As measured, undoped CaSnO3 (R-3) has a band gap of 4.4 eV (powder, optical absorption).
Task: estimate the DFT-HSE06 result for the point defect Cu_Ca in ilmenite-type calcium tin oxide (1 in every 8 substituted) (remark: doubtful).
Answer: calculated maximum gap around the Fermi energy 2.813 eV

Q: What does DFT-HSE06 give for the (100) surface of BaAl2Sn2 (space group P4/nmm) (10.1 Å film)?
A: The calculated VBM–CBM gap is 0.00 eV.

Q: What does DFT-HSE06 give for the trigonal BaOsCoO6 (11-20) surface (space group P312) (t_film = 5.1 Å)?
A: The max. atomic spin moment m_s is 2.789 μ_B.

Q: What does DFT-HSE06 give for the (001) surface of YVO3 (space group Pnma) (7.8 Å film)?
A: The magnetic moment is 0.40 Bohr magnetons per atom.

Q: What does r2SCAN+D3(BJ)-ATM give for orthorhombic SrZn (space group Pnma)?
A: The volume per atom is 30.8 Å3/atom.

Task: estimate the BLYP result for the point defect Sb_Sn in chalcopyrite cadmium tin arsenide (1 in every 8 substituted) (remark: doubtful: it includes the strain energy of another functional's geometry).
Answer: substitution energy E_sub 0.65 eV

Task: estimate the SevenNet-0 (machine-learned potential) result for Sc4PdZnGa2 (space group R-3m).
Answer: lowest zone-center optical phonon frequency (negative if imaginary) 47.25 cm^-1

Task: estimate the MS2 result for PbCd3SSe3 (space group Pmm2) (remark: doubtful: it includes the strain energy of another functional's geometry).
Answer: ΔH_f -0.48 eV/atom

Task: estimate the LAK result for the point defect S_N in orthorhombic Nb2CN (space group Imm2) (dopant: S, 25%).
Answer: DOS near E_F (about ±0.4 eV) 0.446 states/eV per atom

Q: What does DFT-PBEsol give for monoclinic RbAgGaF6 (space group C2)?
A: The lattice parameter a is 5.735 angstrom, the unit-cell edge length b is 9.407 angstrom, the unit-cell edge length c is 5.908 angstrom, the density ρ is 3.931 g/cm3, the average nearest-neighbor distance ⟨d_NN⟩ is 2.024 angstrom and the angle β between the conventional lattice vectors a and c is 91.78 °.

Q: What does DFT (LDA) give for the neutral point defect v_Ir (next to 10 Ir and 2 Ta) in cubic TaIr7 (space group Fm-3m) (periodic cell with 32 atoms)?
A: The DOS near E_F (about ±0.4 eV) is 0.813 states/eV per atom.

Q: What does DFT (LDA) give for the neutral point defect v_Ca in orthorhombic CaAu (space group Cmcm) (periodic cell with 24 atoms)?
A: The DOS near E_F (about ±0.4 eV) is 0.476 states/eV per atom.

Q: What does DFT-PBEsol give for the neutral point defect v_Si (site 1 of 4) in monoclinic Ti5Nb5Si6 (space group Cm) (48-atom supercell, referenced to the pure elements)?
A: The formation enthalpy is 3.94 eV.

Task: estimate the DFT-PBEsol result for tetragonal ordered LaRuSn0.25Ge0.25Si0.5 (space group I4mm).
Answer: ΔH_f -0.68 eV/atom

Q: What does HSE12s+SOC give for the neutral point defect v_Au in tetragonal Co2AuS4 (space group I4_1/amd) (periodic cell with 28 atoms)?
A: The DOS near E_F (about ±0.4 eV) is 0.351 states/eV per atom.

Task: estimate the DFT-r2SCAN result for Ge substituting for Ga in GaAl4As2Sb3 (space group I-4m2) (1 in 5).
Answer: lattice parameter a 4.243 angstrom, unit-cell edge length c 29.81 angstrom, ⟨d⟩ from the doped site to its 4 NNs 2.581 angstrom and ΔV/V (per-atom volumes) 0.453 %